Computed values

## VS2 (vanadium(IV) sulfide), 2D sheet, bilayer, 0° twist, S over deeper-lying S
PBE+D3(BJ) results
calculated E_gap: 0.00 eV

## CuAu-ordered In0.5Ga0.5P
rSCAN results
calculated E_gap: 1.43 eV
experiment: In0.5Ga0.5P (alloy, F-43m): band gap = 1.98 eV

## 1T-titanium(IV) selenide
HSEsol results
calculated E_gap: 0.00 eV
experiment: band gap = 0.07 eV (1T, normal state (1x1x1), 300 K, earlier equilibrium experiments)

## hexagonal WMoSe2S2 (#187), superlattice with a 2 + 2 repeat
GFN1-xTB (tight binding) results
remark: doubtful: it relaxed to a cell whose proportions differ from the given one's by over 8%
calculated E_gap: 0.52 eV
experiment: WMoSe2S2 (alloy, P63/mmc): optical gap = 1.74 eV (nanostructure, UV-Vis absorbance)

## monoclinic PtPdTe2SeS (#6), superlattice with a 1 + 1 repeat
optB88-vdW results
calculated E_gap: 0.00 eV

## ordered InTe0.5Se0.5, 2D sheet, double layer, interlayer rotation 180°, Se at the Te top site
PBE results
calculated E_gap: 0.84 eV

## PtS2, sheet, two layers, turned 180°, S over a deeper S
HSE06@PBE results
calculated E_gap: 1.79 eV

## monoclinic HfZrTi2O8 (#3), superlattice with a 1 + 1 repeat
PBE results
calculated E_gap: 2.67 eV

## trigonal Y2AlN3 (#164)
HSE06@PBE results
calculated E_gap: 1.60 eV

## AsSbSe2Te, 2D sheet, double layer, interlayer rotation 180°, Se at the Te top site
HSE06@PBE results
calculated E_gap: 0.81 eV

## A-type lanthanum(III) oxide
WC results
calculated E_gap: 3.77 eV
experiment: band gap = 5.4 eV

## monoclinic Sn4SSeTe2 (#6)
rSCAN results
calculated E_gap: 0.47 eV